Simulation summary

According to r2SCAN meta-GGA, BaAlBO3F2 (P63/m, No. 176) has a lattice constant a of 4.886 Å and a lattice constant c of 9.375 Å. In the lab, it shows a = 4.882, c = 9.398 Å (diffraction). At the HSE06 hybrid DFT level, a neutral vacant Co site in a sheet of CoFCl (supercell size: 36 atoms) shows a net spin moment of the cell of 35 μB and a largest spin moment on one atom of 2.772 μB. At the HSEsol level, the (110) surface of MnRhTe (F-43m) (10.7 Å film) shows a magnetic moment of 1.38 μB per atom. According to HSE06 hybrid DFT, the (0001) surface of Y4Ru2Ag (R-3m) (7.7 Å film) (remark: doubtful: it includes the strain energy of another functional's geometry) has a surface energy of 1.01 J/m². At the HSE06 hybrid DFT level, Bi5Se8 (F-43m, No. 216) (remark: doubtful: it includes the strain energy of another functional's geometry) shows a formation energy of -0.28 eV per atom. At the DFT (PBEsol) level, the (010) face of Ba4SrAu (P21/m, No. 11) (d_slab = 12.5 Å) shows a work function of 2.38 eV. According to mBEEF, a neutral N interstitial in BaSr (P63/mmc, No. 194) (supercell size: 36 atoms) has a density of states within about 0.4 eV of the Fermi level of 1.342 states/eV per atom. At the BEEF-vdW level, FeIr2Rh (I-4m2, No. 119) (remark: doubtful: it includes the strain energy of another functional's geometry) shows a formation energy of -0.06 eV per atom. According to M08-HX, FePtSb6 (C2/m, No. 12) has a calculated widest gap near the Fermi level of 2.484 eV and a calculated gap between filled and empty levels of 2.484 eV. At the PBEsol+DMFT level, the (101) face of VSn2 (I4/mcm, No. 140) (d_slab = 4.1 Å) shows a largest lasting moment of a d shell in the paramagnet of 0.395 μB, a largest instantaneous moment of a d shell of 1.938 μB and a mass enhancement of the quasiparticles of 1.304. At the PBEsol+DMFT level, CrI3 (chromium(III) iodide) (P-31m, No. 162) shows a largest lasting moment of a d shell in the paramagnet of 3.327 μB and a largest instantaneous moment of a d shell of 3.512 μB. At the DFT (PBEsol) level, the (010) face of double perovskite Sr2LuNbO6 (d_slab = 11.6 Å) shows an electron affinity of 2.71 eV.